Simulation summary

Formula & Symmetry & Functional & Remark & Result & observed \\
\hline
Nd$_5$CoTe$_2$ & I4/mcm, #140 & r²SCAN & 4f moments left out & maximum local magnetic moment 1.58 μB; magnetization 0.14 T; Fermi-level spin polarization magnitude 34 %; FM stabilisation energy against the most favourable competing order 16 meV per magnetic atom & - \\
Fe$_5$Ge & P$\bar{3}$m1, #164 & r²SCAN & - & maximum local magnetic moment 2.79 μB; magnetization 2.09 T; Fermi-level spin polarization magnitude 47 %; FM stabilisation energy against the most favourable competing order 66 meV per magnetic atom & - \\
Co$_3$Ni$_8$ & C2/m, #12 & PBEsol & - & maximum local magnetic moment 1.73 μB; magnetization 1.03 T; Fermi-level spin polarization magnitude 73 %; FM stabilisation energy against the most favourable competing order 20 meV per magnetic atom & - \\
CaGd$_2$Te$_4$ & I$\bar{4}$2d, #122 & r²SCAN & - & maximum local magnetic moment 7.04 μB; magnetization 0.00 T; FM stabilisation energy against the most favourable competing order -4 meV per magnetic atom & - \\
magnesioferrite (MgFe$_2$O$_4$) & - & r2SCAN+U & - & maximum local magnetic moment 4.03 μB; magnetization 0.00 T; FM stabilisation energy against the most favourable competing order -2 meV per magnetic atom & ordered moment 2.48 μB (spinel, for Fe, Fe3+ on octahedral B site, 14 mol% Mg on A sites, neutron diffraction), saturation magnetisation 0.138 T (spinel, 298 K) \\
Ni$_2$SiO$_4$ spinel & - & r2SCAN+U & - & maximum local magnetic moment 1.70 μB; magnetization 0.00 T; FM stabilisation energy against the most favourable competing order -2 meV per magnetic atom & Ni2SiO4 (Pnma): ordered moment 2.08 μB (for Ni, the larger of two sites' moments, at 2 K, by neutron diffraction, on a powder) \\
cubic antiperovskite Ni$_3$CuN & - & r²SCAN & - & maximum local magnetic moment 0.31 μB; magnetization 0.23 T; Fermi-level spin polarization magnitude 43 %; FM stabilisation energy against the most favourable competing order 9.4 meV per magnetic atom & - \\
NdCu3Fe4O12 & #204 & r2SCAN+U & 4f moments left out & maximum local magnetic moment 3.91 μB; magnetization 0.00 T; FM stabilisation energy against the most favourable competing order -192 meV per magnetic atom & - \\
CuPO$_3$F & P2$_1$/c, #14 & r2SCAN+U & - & maximum local magnetic moment 0.74 μB; magnetization 0.00 T; FM stabilisation energy against the most favourable competing order -12 meV per magnetic atom & - \\
KGdCuO3 & C2/m & r2SCAN+U & - & maximum local magnetic moment 6.86 μB; magnetization 0.00 T; FM stabilisation energy against the most favourable competing order -80 meV per magnetic atom & - \\
åkermanite-type Ba$_2$CoGe$_2$O$_7$ & - & r2SCAN+U & - & maximum local magnetic moment 2.52 μB; magnetization 0.00 T; FM stabilisation energy against the most favourable competing order -3 meV per magnetic atom & ordered moment 2.7 μB (melilite type, orthorhombic Cmm2 description, single crystal, for Co, 4 K, spherical neutron polarimetry), saturation moment per atom 0.2583 μB (in a saturating field, along c, 0.5 K, pulsed-field magnetization) \\
Gd2Co3Ga9 & Cmcm & r²SCAN & the magnetic order is undecided & maximum local magnetic moment 7.09 μB; magnetization 0.00 T; Fermi-level spin polarization magnitude 0.00 %; FM stabilisation energy against the most favourable competing order -3 meV per magnetic atom & - \\